First-principles data

Formula, Symmetry, System, Functional, Remark, Computed band gap [eV], measured
HfZr2TiO8, "Pm, no. 6", +0.5% uniaxial deformation along [001], DFT (PBEsol), -, 3.39, -
thortveitite-type indium digermanate, "C2/m, no. 12", under 2.5 GPa, mBJ, -, 4.18, In2Ge2O7 (C2/m) at ambient pressure: band gap = 4.43 eV
VSeTe, "P-3m1, no. 164", -, rev-vdW-DF2, -, 0.00, -
ThSb2 (thorium diantimonide), "P4/nmm, no. 129", "ε_biax = +1.5% in the (110) plane, all other strains zero", r2SCAN meta-GGA, -, 0.00, -
alpha-gallium(III) nitride, -, -, PBEsol0, -, 3.44, band gap = 3.4 eV (2H)
BiI3 (bismuth iodide), "P-3, no. 147", -, PBE+D3(BJ), -, 2.39, "BiI3 (rhombohedral, R-3): band gap = 1.78 eV (indirect)"
In3AlP3As, "Amm2, no. 38", -, DFT (PBE), -, 0.00, -
2H-WSSe, P63mc, +1% biaxial strain in the (0001) plane, GFN1-xTB (tight binding), doubtful: it relaxed to a cell whose proportions differ from the given one's by over 8%, 1.53, "WSSe (P3m1): optical gap = 1.9 eV (film, 1 layer, 0 K, photoluminescence)"
InGa3Sb2N6, P3m1, on the lattice of InGa3Al2N6, DFT-LDA, -, 0.00, -
K2AgBiI6, "Fm-3m, no. 225", under 2 GPa, HSE06@PBE, -, 1.22, -
delafossite PdCoO2, "R-3m, no. 166", -, DFT-LDA, -, 0.00, "band gap = 0 eV (delafossite, metallic, no gap)"
zincblende SiGe, -, -, GW (G₀W₀@PBE), -, 1.04, "Si0.5Ge0.5 (alloy, amorphous): optical gap = 1.43 eV (film, hydrogenated a-Si,Ge:H, about 50 at.% Ge, magnetron sputtered, Tauc plot)"